First-principles data

Task: estimate the r2SCAN result for the point defect Hf(Ta) (site 2 of 4) in NbTa₂CN₂ (Cm) (1-in-12 replacement).
Answer: cell parameter a 7.724 Å, unit cell dimension b 2.988 Å, lattice parameter c 11.82 Å, ⟨dNN⟩ (dopant site, 6-fold coordination) 2.287 Å and ΔV/V (per-atom volumes) 0.675 %

Q: What does r2SCAN give for the point defect La(Zr) in NbZrO₄F (P222₁) (1-in-4 replacement)?
A: The cell parameter a is 4.216 Å, the unit cell dimension b is 6.277 Å, the lattice parameter c is 7.373 Å, the ⟨dNN⟩ (dopant site, 7-fold coordination) is 2.398 Å and the ΔV/V (per-atom volumes) is 4.557 %.

Q: What does HSE06+D3 give for GaAlSeS (P-3m1)?
A: The cell parameter a is 3.654 Å, the lattice parameter c is 16.19 Å, the ρ is 3.686 g/cc and the nearest-neighbor distance averaged over all atoms is 2.383 Å.

Q: What does HSE06 give for rhombohedral aluminium fluoride?
A: The cell parameter a is 4.992 Å and the lattice parameter c is 12.48 Å.
In experiments on it, a = 4.931, c = 12.446 Å (powder X-ray diffraction).